First-principles data

PBE+D3(BJ) run on Ga2SeS, sheet, -1% biaxial strain in its plane finished: theoretical bandgap energy = 2.37 eV
PBE0@PBE run on YInGa4Al2N8 (space group Pm) finished: theoretical bandgap energy = 3.29 eV
HSE06@PBE run on CuPt-ordered GaAlAs2, (0001) plane strained biaxially by +1.2% finished: theoretical bandgap energy = 1.10 eV
GW (G0W0 from PBE) run on rock salt aluminium nitride, (111) plane strained biaxially by -2% finished: theoretical bandgap energy = 6.23 eV; vs experiment: unstrained AlN (wurtzite, P63mc): band gap = 6.2 eV (300 K, direct)
HSEsol run on GeSb2Se4, sheet, +1% uniaxial strain in its plane, at right angles to a shortest lattice vector finished: theoretical bandgap energy = 0.23 eV
HSE06@PBE run on LiBiO3 (space group R-3), on the lattice of LiNbO3 finished: theoretical bandgap energy = 2.99 eV; vs experiment: unstrained LiBiO3 (Pccn): optical gap = 1.8 eV (diffuse reflectance)
HSE06 run on Al2NP (space group P3m1) finished: theoretical bandgap energy = 0.19 eV
PBE run on W2Se3Te, sheet finished: theoretical bandgap energy = 1.41 eV
r²SCAN run on GeBiInTe4 (space group I-4m2), external pressure of 2 GPa finished: theoretical bandgap energy = 0.00 eV
PBE run on Hf4TiCN4 (space group R3m), -3% biaxial strain in the (0001) plane finished: theoretical bandgap energy = 0.00 eV
LDA run on sodium tetrachlorobismuthate, free-standing 2D crystal, biaxially strained in plane by +4% finished: theoretical bandgap energy = 2.52 eV
SCAN run on NaAlSi2O6 (space group C2/c), on the lattice of NaScSi2O6 finished: theoretical bandgap energy = 5.11 eV
HSE06 run on PbHgSSe (space group P3m1) finished: theoretical bandgap energy = 1.03 eV
HSE06 run on Sc3InGa2N6 (space group C2/c) finished: theoretical bandgap energy = 2.75 eV
SCAN run on In2TeS (space group Ima2), external pressure of 4 GPa finished: theoretical bandgap energy = 0.00 eV
PBE0 run on antifluorite Li2Se (space group Fm-3m) finished: theoretical bandgap energy = 4.91 eV
TPSS run on MnFeNi (space group Imm2), (001) plane strained biaxially by +2.4% (remark: doubtful) finished: theoretical bandgap energy = 0.00 eV
PBE run on Ca2Y2CAs2 (space group P-6m2) finished: theoretical bandgap energy = 0.00 eV
HSE06 run on ZrSnS4 (space group Imma) finished: theoretical bandgap energy = 1.07 eV
optB88-vdW run on spinel trinickel tetrasulfide, uniaxially strained by +1.5% along [111] finished: theoretical bandgap energy = 0.00 eV
PBE run on Y2CNIBr, sheet finished: theoretical bandgap energy = 0.00 eV
PBEsol run on LiCaPbNbO6 (space group F-43m) finished: theoretical bandgap energy = 2.05 eV
rSCAN run on NbP (space group I41md), +2% biaxial strain in the (001) plane finished: theoretical bandgap energy = 0.00 eV; vs experiment: unstrained NbP (I41md): band gap = 0 eV (a metal, no gap)
HSEsol run on α-Si3N4 (space group P31c), at 6 GPa finished: theoretical bandgap energy = 6.01 eV; vs experiment: Si3N4 (P31c) at ambient pressure: optical gap = 5.6 eV (powder, diffuse reflectance edge)
LDA run on Li2Ga (space group Cmcm) finished: theoretical bandgap energy = 0.00 eV
PBEsol run on ZrTa3C4 (space group C2/m) finished: theoretical bandgap energy = 0.00 eV
HSE06 run on rock salt mercury(II) telluride (space group Fm-3m), initial structure: rock salt finished: theoretical bandgap energy = 0.00 eV; vs experiment: HgTe (zincblende, F-43m): band gap = 0.0 eV (298 K, zero-gap, direct)
HSE06 run on antimony tritelluride (space group R-3m), (0001) plane strained biaxially by +1% (remark: doubtful: the step to a band edge, which was taken from another method's bands, may not hold here) finished: theoretical bandgap energy = 0.00 eV; vs experiment: unstrained Sb2Te3 (R-3m): band gap = 0.3 eV (300 K)
r²SCAN run on Cd3SSe2 (space group I-4m2) finished: theoretical bandgap energy = 1.14 eV
PBEsol run on Zn3InAlO6 (space group R3m) finished: theoretical bandgap energy = 1.29 eV
r²SCAN run on MgLa6Ga (space group P4/mmm) finished: theoretical bandgap energy = 0.00 eV
HSE06@PBE run on strontium selenate (space group F-43m), cell parameters taken from BaSeO4 finished: theoretical bandgap energy = 4.72 eV